PBE+D3(BJ) predicts that 3R-tungsten disulfide (R3m) (-1.6% uniaxial strain along [11-20]) has a unit-cell edge length a of 3.152 Å, a c lattice constant of 18.16 Å, a calculated density of 7.981 g/cm³, an average nearest-neighbour interatomic distance of 2.399 Å, a d_min(W–first shell) of 2.399 Å and a largest W–ligand distance in the first coordination shell of 2.412 Å. In the lab, unstrained WS2 (3R, R3m) shows a = 3.149, c = 18.434 Å and a density of 7.73 g/cm³. PBEsol gives CdZnO2 (P3m1) (-1.5% biaxial strain in the (0001) plane) a unit-cell edge length a of 3.329 Å, a c lattice constant of 5.718 Å, a calculated density of 6.349 g/cm³, an average nearest-neighbour interatomic distance of 2.010 Å, a d_min(Zn–first shell) of 1.932 Å and a largest Zn–ligand distance in the first coordination shell of 2.018 Å. PBE+U gives Ca2FeIn2O6 (C2/m) a unit-cell edge length a of 5.506 Å, a b lattice parameter of 5.288 Å, a c lattice constant of 10.77 Å and a conventional-cell β of 103.7 deg. PBEsol gives CFTS (Fmm2) (+1.5% uniaxial strain along [100]) a unit-cell edge length a of 7.717 Å, a b lattice parameter of 7.609 Å, a c lattice constant of 10.41 Å, a calculated density of 4.670 g/cm³, an average nearest-neighbour interatomic distance of 2.282 Å and a d_min(Fe–first shell) of 2.245 Å. When unstrained Cu2FeSnS4 (stannite, I-42m) is measured, the density is 4.4 g/cm³. r2SCAN gives InPbSi (P6_3/mmc) (at 1.5 GPa) a unit-cell edge length a of 5.140 Å, a c lattice constant of 6.286 Å, a calculated density of 8.085 g/cm³, an average nearest-neighbour interatomic distance of 3.026 Å, a d_min(Pb–first shell) of 2.968 Å and a largest Pb–ligand distance in the first coordination shell of 3.358 Å. rev-vdW-DF2 predicts that Ga4TeSe2S (Cm) (+1.2% biaxial strain in the (001) plane) has a unit-cell edge length a of 11.04 Å, a b lattice parameter of 6.424 Å, a c lattice constant of 7.749 Å, a calculated density of 5.049 g/cm³, an average nearest-neighbour interatomic distance of 2.562 Å and a d_min(Se–first shell) of 2.472 Å. PBE+D3(BJ) gives PTaF8 (Cmmm) (at 1.5 GPa) a unit-cell edge length a of 5.765 Å, a b lattice parameter of 7.296 Å, a c lattice constant of 6.714 Å, a calculated density of 4.280 g/cm³, an average nearest-neighbour interatomic distance of 1.847 Å and a ⟨dNN⟩ (P site, 2-fold coordination) of 1.664 Å. PBEsol gives Na6PBi (P-6m2) (+2.25% biaxial strain in the (0001) plane) a unit-cell edge length a of 5.299 Å, a c lattice constant of 9.166 Å, a calculated density of 2.816 g/cm³, an average nearest-neighbour interatomic distance of 2.966 Å, a d_min(Bi–first shell) of 3.059 Å and a largest Bi–ligand distance in the first coordination shell of 3.493 Å. PBE+U predicts that Eu2Zn11Ga6 (R-3m) has a unit-cell edge length a of 9.447 Å and a c lattice constant of 13.26 Å. PBEsol predicts that TaRuCo2 (P4/mmm) has a unit-cell edge length a of 3.698 Å, a c lattice constant of 3.663 Å, a calculated density of 13.26 g/cm³ and an average nearest-neighbour interatomic distance of 2.603 Å. PBE predicts that CdHgBeTe3 (P3m1) (-1.5% uniaxial strain along [1-100]) has a unit-cell edge length a of 4.411 Å, a c lattice constant of 11.07 Å, a calculated density of 6.211 g/cm³, an average nearest-neighbour interatomic distance of 2.648 Å, a d_min(Te–first shell) of 2.424 Å and a largest Te–ligand distance in the first coordination shell of 2.835 Å. PBEsol predicts that TaNb2VO10 (P-4) (-3.6% biaxial strain in the (001) plane) has a unit-cell edge length a of 6.591 Å, a c lattice constant of 4.141 Å, a calculated density of 5.333 g/cm³, an average nearest-neighbour interatomic distance of 1.770 Å, a d_min(V–first shell) of 1.712 Å and a largest V–ligand distance in the first coordination shell of 1.712 Å. PBE+D3(BJ) predicts that Mo2Se3Te (P3m1) (-3% biaxial strain in the (0001) plane) has a unit-cell edge length a of 3.231 Å, a c lattice constant of 13.13 Å, a calculated density of 7.780 g/cm³, an average nearest-neighbour interatomic distance of 2.545 Å, a d_min(Te–first shell) of 2.694 Å and a largest Te–ligand distance in the first coordination shell of 2.694 Å. PBEsol predicts that CsCl-type SmCd (Pm-3m) has a unit-cell edge length a of 3.813 Å, a calculated density of 7.872 g/cm³ and an average nearest-neighbour interatomic distance of 3.302 Å. Experiment gives it a = 3.771 Å (diffraction). PBE predicts that TaNbN2 (P-3m1) (+1.2% biaxial strain in the (0001) plane) has a unit-cell edge length a of 3.011 Å, a c lattice constant of 11.14 Å, a calculated density of 11.47 g/cm³, an average nearest-neighbour interatomic distance of 2.222 Å, a d_min(Nb–first shell) of 2.222 Å and a largest Nb–ligand distance in the first coordination shell of 2.235 Å. PBEsol gives FePt2Ni9 (P4/mmm) a unit-cell edge length a of 3.566 Å, a c lattice constant of 10.67 Å, a calculated density of 11.92 g/cm³, an average nearest-neighbour interatomic distance of 2.486 Å, a d_min(Pt–first shell) of 2.522 Å and a largest Pt–ligand distance in the first coordination shell of 2.571 Å. PBE predicts that germanium diselenide (I-42d) has a unit-cell edge length a of 6.066 Å, a c lattice constant of 9.651 Å, a calculated density of 4.312 g/cm³ and an average nearest-neighbour interatomic distance of 2.402 Å. In experiments on it, a = 5.731, c = 9.691 Å (powder X-ray diffraction). In experiments on GeSe2 (amorphous), the density is 4.22 g/cm³. PBEsol predicts that MgZn7Te8 (Pm) (+2.4% uniaxial strain along [100]) has a unit-cell edge length a of 7.651 Å, a b lattice parameter of 4.272 Å, a c lattice constant of 14.14 Å, a calculated density of 5.398 g/cm³, an average nearest-neighbour interatomic distance of 2.641 Å and a d_min(Mg–first shell) of 2.736 Å. PBE gives Y2GeSiO7 (Cm) (-0.5% uniaxial strain along [001]) a unit-cell edge length a of 6.989 Å, a b lattice parameter of 9.171 Å, a c lattice constant of 4.869 Å, a calculated density of 4.252 g/cm³, an average nearest-neighbour interatomic distance of 1.795 Å and a d_min(Si–first shell) of 1.645 Å. PBEsol predicts that Sc2GaAlO6 (P-6m2) (-2.4% biaxial strain in the (11-20) plane) has a unit-cell edge length a of 3.219 Å, a c lattice constant of 11.34 Å, a calculated density of 4.504 g/cm³, an average nearest-neighbour interatomic distance of 1.911 Å, a d_min(O–first shell) of 1.822 Å and a largest O–ligand distance in the first coordination shell of 2.129 Å. PBE+D3(BJ) gives WMo3S6Se2 (P-6m2) a unit-cell edge length a of 3.180 Å, a c lattice constant of 24.47 Å, a calculated density of 6.368 g/cm³, an average nearest-neighbour interatomic distance of 2.434 Å, a d_min(S–first shell) of 2.406 Å and a largest S–ligand distance in the first coordination shell of 2.407 Å. PBE gives HfTi3Si4 (Pmmm) (+0.5% biaxial strain in the (001) plane) a unit-cell edge length a of 3.728 Å, a b lattice parameter of 4.350 Å, a c lattice constant of 7.619 Å, a calculated density of 5.838 g/cm³, an average nearest-neighbour interatomic distance of 2.646 Å and a d_min(Hf–first shell) of 2.715 Å. PBE+U predicts that LiBaV2O6 (P4/mmm) has a unit-cell edge length a of 5.463 Å and a c lattice constant of 3.889 Å. PBEsol predicts that VNbO4 (P-42_1m) (no spin) has a unit-cell edge length a of 4.702 Å, a c lattice constant of 5.760 Å, a calculated density of 5.419 g/cm³ and an average nearest-neighbour interatomic distance of 1.950 Å. r2SCAN predicts that W3Ge2Si4 (Fmm2) (+0.8% biaxial strain in the (010) plane) has a unit-cell edge length a of 4.634 Å, a b lattice parameter of 13.76 Å, a c lattice constant of 7.989 Å, a calculated density of 10.55 g/cm³, an average nearest-neighbour interatomic distance of 2.606 Å and a d_min(Si–first shell) of 2.592 Å. rev-vdW-DF2 predicts that lead bromide (Cmce) (-0.5% biaxial strain in the (001) plane) has a unit-cell edge length a of 4.438 Å, a b lattice parameter of 7.504 Å, a c lattice constant of 13.06 Å, a calculated density of 5.606 g/cm³, an average nearest-neighbour interatomic distance of 3.048 Å and a d_min(Pb–first shell) of 3.048 Å. Measurements on unstrained PbBr2 (Pnma) find a density of 6.66 g/cm³ (given as specific gravity). PBEsol gives Sr2HfRuO6 (P4/mmm) (at 5 GPa) a unit-cell edge length a of 3.963 Å, a c lattice constant of 7.966 Å, a calculated density of 7.311 g/cm³, an average nearest-neighbour interatomic distance of 2.129 Å and a ⟨dNN⟩ (Ru site, 6-fold coordination) of 1.972 Å. r2SCAN predicts that GeSi5N8 (I-4) has a unit-cell edge length a of 6.489 Å, a c lattice constant of 6.532 Å, a calculated density of 3.925 g/cm³, an average nearest-neighbour interatomic distance of 1.745 Å, a d_min(Si–first shell) of 1.728 Å and a largest Si–ligand distance in the first coordination shell of 1.759 Å. r2SCAN gives LiMnVF6 (P4_2nm) a unit-cell edge length a of 4.694 Å, a c lattice constant of 9.365 Å, a calculated density of 3.651 g/cm³ and an average nearest-neighbour interatomic distance of 1.970 Å. In the lab, LiMnVF6 (P42nm) shows a = 4.735, c = 9.41 Å (293 K, diffraction). In the lab, LiMnVF6 (trigonal, LiMnGaF6 type, P321) shows a density of 3.705 g/cm³ (X-ray density). PBEsol predicts that Ga6N5P (P3m1) (+1% biaxial strain in the (0001) plane) has a unit-cell edge length a of 3.306 Å, a c lattice constant of 16.21 Å, a calculated density of 5.620 g/cm³, an average nearest-neighbour interatomic distance of 1.981 Å, a d_min(Ga–first shell) of 1.942 Å and a largest Ga–ligand distance in the first coordination shell of 1.999 Å. PBE gives Cu2TlTe2 (I4/mmm) a unit-cell edge length a of 4.031 Å, a c lattice constant of 15.69 Å, a calculated density of 7.644 g/cm³, an average nearest-neighbour interatomic distance of 2.834 Å, a d_min(Te–first shell) of 2.640 Å and a largest Te–ligand distance in the first coordination shell of 2.640 Å. In the lab, it shows c = 15.21 Å (single crystal, single-crystal X-ray diffraction). r2SCAN predicts that TaNb2WRu2 (P4mm) has a unit-cell edge length a of 3.190 Å, a c lattice constant of 9.524 Å, a calculated density of 12.89 g/cm³, an average nearest-neighbour interatomic distance of 2.741 Å, a d_min(Ru–first shell) of 2.722 Å and a largest Ru–ligand distance in the first coordination shell of 3.225 Å.